crystal	symmetry	system	method	mean atomic volume [Å3/atom]	expt.
tetragonal Pt8MoCr	P4/m	-	PET-OMat-S (machine-learned potential)	15	-
orthorhombic IrCoRu2Mo2Si6	Fmm2	-	BEEF-vdW	15	-
orthorhombic BeBa2As2	Cmc21	-	r2SCAN	31	-
alpha-CdSO4	Pmn21	-	HSE06	13	volume = 12.12 Å³/atom (diffraction)
CsZnI3	Cmc21	at 3 GPa	r2SCAN	37	-
monoclinic Pt2SnHfSe8	P2/m	uniaxially strained by +2.4% along [100]	MACE-MPA-0+D3(BJ) (machine-learned potential)	23	-
GeSe2	P3121	-	PET-MAD-S 1.6 (machine-learned potential)	27	-
MgPbSe2	Pmn21	-	LDA	25	-